Q: What does PET-OMAD-S (machine-learned potential) give for SnCuAg2 [P2_1/m]?
A: The bulk modulus B is 100 GPa.

Task: estimate the r²SCAN result for In3SbP2 [I-4m2].
Answer: elastic stiffness coefficient c44 36.25 GPa, maximum phonon frequency at Γ (simulation cell) 303.6 cm-1, Poisson's ratio νH in the Hill approximation 0.288, HV (empirical estimate) 4.348 GPa, longitudinal wave velocity of the polycrystalline aggregate 4.356 km/s and transverse sound velocity vt of the polycrystalline aggregate 2.377 km/s

Q: What does B3LYP give for B2 RhSc [Pm-3m]?
A: The theoretical highest occupied to lowest unoccupied eigenvalue gap is 0.000 eV.

Task: estimate the vdW-DF-C09 result for the (110) surface plane of aluminum orthotantalate (AlTaO4) [I4_1md] (6.9 Å film).
Answer: E_vac − E_CBM 4.7 eV

Task: estimate the PBEsol result for Al2Ru4TaTi (11-20) [R-3m] (8.6 Å film).
Answer: DOS near EF (about ±0.2 eV) 0.536 states/eV per atom

Q: What does PBE give for SnSiC2 [R3m]?
A: The atomic volume is 13 A^3/atom.

Q: What does PBEsol give for a neutral O vacancy (next to 1 Nb and 1 Ti) in Ba2TiNbO6 [P4/mmm] (30-atom cell, from the pure elements)?
A: The E_form is 6.3 eV.

Q: What does optB88-vdW give for a neutral Se antisite on the S site in Pt3SSe5 [P3m1] (36-atom cell, from the pure elements) (remark: doubtful: it includes the strain energy of another functional's geometry)?
A: The E_form is 0.4 eV.

Q: What does LDA give for Zr2Nb3SiCN3 [Cm] (remark: doubtful: it includes the strain energy of another functional's geometry)?
A: The heat of formation is -1.2 eV atom⁻¹.

Task: estimate the PBE result for the (001) surface of ZnWO4 [P2/c] (10.0 Å film).
Answer: theoretical band-gap energy 3.2 eV

Task: estimate the optB88-vdW result for a slab cut parallel to the (11-20) plane of tungsten monocarbide (WC) (about 9 Å thick, with As for the outermost C).
Answer: WF 5.1 eV

Task: estimate the PBEsol result for AlCuCo (110) [F-43m] (9.7 Å film).
Answer: WF 4.5 eV

Q: What does PBEsol give for a slab cut parallel to the (100) plane of Ga5As2Sb3 (about 8 Å thick ({110} on the underlying cubic axes))?
A: The E_vac − E_CBM is 4.0 eV.

Task: estimate the PBEsol result for a substitutional Co dopant in elemental ruthenium (Ru) [Fm-3m] (1 in 27).
Answer: a-axis lattice constant 3.757 Å, average nearest-neighbor distance at the 12-coordinate dopant site 2.645 Å and per-atom volume change ΔV/V0 -0.827 %

Task: estimate the PBEsol result for LaPd2In [P63/mmc].
Answer: a-axis lattice constant 4.626 Å, unit-cell edge length c 9.210 Å, mass density 9.077 g/cc, average nearest-neighbor distance 2.834 Å and shortest interatomic contact 2.768 Å
In the lab, LaPd2In (P63/mmc) shows a = 4.649, c = 9.362 Å (powder X-ray diffraction).

Task: estimate the MACE-MPA-0 (machine-learned potential) result for Lu2Y2S5O [C2].
Answer: isotropic shear modulus μ (Hill approximation) 26.67 GPa, Young's modulus (Voigt–Reuss–Hill average) 71.54 GPa, maximum phonon frequency at Γ (simulation cell) 388.0 cm-1, mixing energy relative to YLuO3 and YLuS3 in the R32 structure 73.37 meV per atom, Poisson's ratio νH in the Hill approximation 0.341 and longitudinal wave velocity of the polycrystalline aggregate 4.616 km/s